At the PET-OMat-S (machine-learned potential) level, SrCaSe6 [P-4, No. 81] shows a heat of formation of -0.90 eV per atom.
At the GGA-PBEsol level, AuFeO2 [R-3m, No. 166] (remark: doubtful: it relaxed to a cell whose proportions differ from the given one's by over 8%) shows a heat of formation of -0.84 eV per atom.
According to r²SCAN, MoCuPt [I4mm, No. 107] has a resistivity ρ at 300 K of 16.3 uOhm cm.
According to HSE, ZnAsP [I2_12_12_1, No. 24] has a K0 of 56 GPa.
At the OFR2 level, LuTa2Ru3 [P4/mmm, No. 123] shows a volume per atom of 16.3 Å³/atom.
According to optB88-vdW, Ca4AuZn [P4/mmm, No. 123] has a heat of formation of -0.43 eV per atom.
At the r²SCAN level, Ti2Pt2Ni2InAl [P-4m2] (+1% uniaxial strain along [001], other dimensions held) shows a minimum optical phonon frequency ω_min at the Γ point (imaginary modes negative) of 64.66 cm-1.
At the r²SCAN level, SrCaSn3O8 [Cm] shows a calculated direct gap Eg,dir of 3.470 eV.
According to rVV10, Mn8SeTe7 [P3m1, No. 156] (remark: not the ground state; doubtful: it includes the strain energy of another functional's geometry) has a heat of formation of 0.03 eV per atom.
At the HISS+SOC level, ScZrRu2 [P4/mmm] shows a mean density of states in a window of roughly ±0.2 eV centred on EF of 0.296 states/eV per atom and a Fermi-surface average of vF of 8.121 10⁵ m/s.
At the PET-OMat-S (machine-learned potential) level, Pb4SSe2Te [P2/m, No. 10] shows a minimum optical phonon frequency ω_min at the Γ point (imaginary modes negative) of -46.16 cm-1.
At the revTPSS level, ZrTaMo2 [Fm-3m, No. 225] shows a volume per atom of 17.2 Å³/atom.
At the SCAN+rVV10 level, CsRbHgGeSe4 [I222] shows a conduction-band effective mass of 0.47 m₀.
According to OFR2, NbIr [P4/mmm, No. 123] has a volume per atom of 15.6 Å³/atom. As measured, NbIr (P4/mmm) has a volume of 15.67 Å³/atom (diffraction).
According to GGA-PBEsol, Lu4Ti2MgZnN2 [I4/mmm, No. 139] has a calculated band-gap energy of 0.00 eV.
According to LDA, PtSiS [Pca21] (remark: doubtful: it includes the strain energy of another functional's geometry) has a heat of formation of -0.88 eV per atom.
At the HSE level, Sr2Bi2O2S3 [C2/m, No. 12] shows a calculated band-gap energy of 2.08 eV.
According to GGA-PBEsol, ZrTi5C6 [P-3m1, No. 164] has a resistivity ρ at 300 K of 14.8 uOhm cm.
According to GGA-PBEsol, SnSi4Ge5 [Imm2, No. 44] has a volume per atom of 22.5 Å³/atom.
At the r²SCAN level, YCuSnSe3 [Ama2] shows a mean electronic dielectric constant ε∞ of 9.290 and a directionally averaged long-wavelength refractive index of 3.048.
According to GGA-PBEsol, Ni2In-type SrF2 has a ΔE vs. fluorite phase of 152.5 meV per atom.
At the r²SCAN level, chalcopyrite GaAlP2 shows a volume per atom of 20.4 Å³/atom.
According to r²SCAN, Rb2KTlI4 [P2/m, No. 10] has a calculated density of 4.038 g/cm3, an average nearest-neighbor distance ⟨dNN⟩ of 3.590 Å, a unit-cell parameter a of 8.863 Å, a unit-cell parameter b of 5.114 Å, a lattice parameter c of 8.868 Å and an angle between the a and c axes of the conventional cell of 109.4 deg.
At the r²SCAN level, Re2CoSn3 [Cmmm] (remark: doubtful: the cells may be in different spin or electronic states, so their differences needn't come from the stated change) shows a minimum optical phonon frequency ω_min at the Γ point (imaginary modes negative) of -104.7 cm-1.
At the Stillinger-Weber (force field) level, HgZn3S3Te [R3m, No. 160] (under uniaxial strain of +0.8% in the [1-100] direction) shows a minimum optical phonon frequency ω_min at the Γ point (imaginary modes negative) of 41.15 cm-1.
At the GGA-PBEsol level, Mg2ZrTi3O10 [Cm, No. 8] shows a mean electronic dielectric constant ε∞ of 4.822 and a directionally averaged long-wavelength refractive index of 2.196.
According to r²SCAN, Pd5InSe [P4/mmm, No. 123] has a phonon resistivity ρph perpendicular to c at room temperature of 36.56 uOhm cm, a phonon contribution to the c-axis resistivity at room temperature of 26.08 uOhm cm, an electron-phonon coupling constant λ of 0.346 and a conduction-electron mean free path at room temperature of 7.380 nm.
According to r²SCAN, BaAg2Sn3 [P6/mmm, No. 191] has a volume per atom of 27.1 Å³/atom.
According to r²SCAN, CrMo2Fe6Si3 [Immm] (remark: doubtful: it relaxed to a cell whose proportions differ from the given one's by over 8%) has a mean density of states in a window of roughly ±0.4 eV centred on EF of 0.577 states/eV per atom, a spin polarization near the Fermi level of 34.98 % and a largest local spin magnetic moment μ_spin of 2.249 Bohr magnetons.
According to HISS, Sc2GaAl2N5 [I-4m2, No. 119] (same cell size and shape as In2GaAl2N5) has a calculated band-gap energy of 4.23 eV.
At the rVV10 level, AlSeH [P1, No. 1] (same cell size and shape as GaSeH) (remark: doubtful) shows a minimum optical phonon frequency ω_min at the Γ point (imaginary modes negative) of 39.60 cm-1.
At the LDA level, IrPdNi2Si2 [P4mm, No. 99] shows a mean density of states in a window of roughly ±0.2 eV centred on EF of 0.345 states/eV per atom.